Computed values

crystal & symmetry & system & experiment & functional & remark & result \\
\hline
PtNiGe$_2$ & Pmn2$_1$, #31 & - & - & DFT-PBEsol & - & V/N 15 A^3/atom \\
NaScZn$_4$N$_4$ & P2/m, #10 & (100) facet, 17.3 Å slab & - & DFT-PBE & - & calculated minimum direct band gap 1.071 eV \\
ordered PbZr$_{0.5}$Ti$_{0.5}$O$_3$ & Pmm2, #25 & - & - & DFT-PBE & doubtful & length of lattice vector c 4.450 Å \\
KHgSb & P-6m2 & - & - & DFT-PBE & - & lattice constant a 4.878 Å; length of lattice vector c 5.398 Å; calculated density 5.396 g/cm³; avg. NN distance r$_{NN}$ 3.178 Å; mean interatomic distance between mercury and its 3 nearest neighbouring atoms 2.816 Å \\
ordered Mg$_{0.5}$Zn$_{0.5}$O & P4/mmm, #123 & - & - & DFT-PBEsol & doubtful: it includes the strain energy of another functional's geometry & formation energy per atom -2.1 eV per atom \\
ordered AlP$_{0.2}$As$_{0.8}$ & I$\bar{4}$, #82 & (100) facet, 13.4 Å slab & - & DFT (LDA) & - & ionization potential (IP) 4.9 eV \\
ferroelectric orthorhombic zirconia & - & (100) facet, 7.9 Å slab & ZrO2 (monoclinic, P21/c): mean surface energy = 1.9 J/m² (surface enthalpy, derived from calorimetric data) & PET-MAD-S 1.6 (machine-learned potential) & doubtful: a label or description may not fit the structure that was computed & surface energy 1.4 J/m^2 \\
β-diniobium nitride & - & (11$\bar{2}$0) facet, 7.8 Å slab & - & DFT (LDA) & - & DOS within ~0.2 eV of E$_F$ 0.664 states/eV per atom \\
NaCl-type cesium chloride & - & $\mathrm{S_{Cl}}$, on 1 of 16 sublattice sites & - & DFT-PBEsol & - & net spin magnetic moment per cell 1 μB; highest spin magnetic moment among all atomic sites 0.431 μB \\
antimony arsenide & R3m, #160 & - & SbAs (R-3m): volume = 25.35 Å³/atom (diffraction) & AM05 & - & V/N 26 A^3/atom \\
MoSSe & P-3m1 & sheet, 1 layer & - & PBE+D3(BJ) & - & energy of cleavage 0.5 J/m^2 \\
O'3-sodium nickel oxide & C2/m, #12 & (100) facet, 5.0 Å slab & - & DFT-r2SCAN & - & surface energy 1.3 J/m^2 \\
HfTiSi4 & Amm2 & (010) surface, 3.6 Å film & - & DFT-PBE & - & avg. NN distance r$_{NN}$ 2.435 Å; slab thickness d between the centres of the outermost atoms 4.667 Å; separation of the closest pair of atoms 2.345 Å \\
PtNiSi2 & Pmc21 & (010) surface, 17.6 Å film & - & DFT-PBE & - & surface energy 2.0 J/m^2 \\
SnPtSeS3 & - & sheet & - & DFT-r2SCAN & doubtful & ionization potential (IP) 6.2 eV \\
ScTaB$_4$ & Pmmm, #47 & $\mathrm{P_{B}}$ (site 1 of 2), x_P = 25% & - & DFT-PBE & - & DOS within ~0.4 eV of E$_F$ 0.388 states/eV per atom \\
MnPtSb & F-43m & (110) surface, 6.6 Å film & - & CHGNet 0.3.0 (machine-learned potential) & - & surface energy 0.5 J/m^2 \\
C11b Cr2Al & I4/mmm & - & - & DFT-PBEsol & - & V/N 12 A^3/atom \\
ordered MgTe$_{0.25}$Se$_{0.75}$ & R3m, #160 & (11$\bar{2}$0) facet, 6.5 Å slab & - & DFT-PBEsol & - & ionization potential (IP) 5.6 eV \\
chalcopyrite magnesium silicon arsenide & - & (110) facet, 6.3 Å slab & - & PBEsol+D3(BJ) & doubtful: it includes the strain energy of another functional's geometry & surface energy 1.0 J/m^2 \\
BaBiO$_2$Cl & Cmcm, #63 & - & - & DFT-PBE & doubtful: it includes the strain energy of another functional's geometry & formation energy per atom -2.0 eV per atom \\
TiCuAl$_4$ & I$\bar{4}$m2, #119 & neutral $\mathrm{V_{Ti}}$, 24-atom simulation cell & - & DFT-PBE & - & average outward movement of the atoms coordinating the defect site -0.012 Å; largest atomic shift in the host crystal 0.087 Å \\
L21 TiFe$_2$Sn & - & - & volume = 13.96 Å³/atom (diffraction) & DFT (LDA) & - & V/N 13 A^3/atom \\
alpha-quartz silica & - & (0001) facet, 5.5 Å slab & SiO2 (amorphous): electron affinity = 0.9 eV (298 K) & DFT-PBEsol & - & conduction band minimum below the vacuum level 4.7 eV \\
ordered YTa$_{0.5}$Nb$_{0.5}$O$_4$ & C2, #5 & neutral $\mathrm{V_{Y}}$ (site 1 of 2), 24-atom simulation cell & - & DFT-PBE & doubtful: the cell isn't fully relaxed & net spin magnetic moment per cell 2.998 μB; highest spin magnetic moment among all atomic sites 0.454 μB \\
4H-silicon carbide & - & (10$\bar{1}$0) facet, 10.7-Å-thick slab passivated with hydrogen & - & HSE06@PBE & - & ionization potential (IP) 5.6 eV \\
zinc-blende InSb & F-43m & (110) surface, 4.6 Å film & - & DFT-PBEsol & - & avg. NN distance r$_{NN}$ 2.776 Å; slab thickness d between the centres of the outermost atoms 2.949 Å; separation of the closest pair of atoms 2.776 Å \\
zinc oxide & - & (10$\bar{1}$0) facet, 5.6 Å slab & ionisation energy = 8 eV ((10-10) face) & DFT-PBEsol & - & ionization potential (IP) 5.9 eV \\
tetradymite-type Sb$_2$SeTe$_2$ & - & two-dimensional (2D) nanosheet, 3L & - & PET-OMat-S+D3(BJ) (machine-learned potential) & - & energy of cleavage 0.4 J/m^2 \\
hcp gold & - & $\mathrm{Pt_{Au}}$, on 1 of 36 sublattice sites & - & vdW-DF-cx & - & DOS within ~0.4 eV of E$_F$ 0.279 states/eV per atom \\
Fe$_2$AlB$_2$ & Cmmm, #65 & - & volume = 9.28 Å³/atom (diffraction) & DFT-PBEsol & - & V/N 9 A^3/atom \\
ordered NbAs$_{0.5}$P$_{0.5}$ & Pmm2, #25 & (100) facet, 8.4 Å slab & - & DFT-PBEsol & - & avg. NN distance r$_{NN}$ 2.503 Å; slab thickness d between the centres of the outermost atoms 6.955 Å; separation of the closest pair of atoms 2.367 Å \\